DFT results

sX-LDA predicts that ZnFeSe2 [No. 115] (remark: not the ground state) has a maximum site-projected spin moment of 3.822 μB.

r2SCAN meta-GGA predicts that TiCu2 [No. 227] (remark: doubtful: two programs disagree under PBEsol) has a maximum site-projected spin moment of 1.411 μB.

HLE16 predicts that CaMnCr4Se8 [F-43m] has a maximum site-projected spin moment of 4.522 μB.

In the lab, Ba2MnWO6 (Fm-3m) shows an ordered moment of 4.5 μB (cubic double perovskite, for Mn, 2 K, neutron powder diffraction). WC gives double perovskite Ba2MnWO6 [Fm-3m] (remark: not the ground state) a maximum site-projected spin moment of 4.508 μB.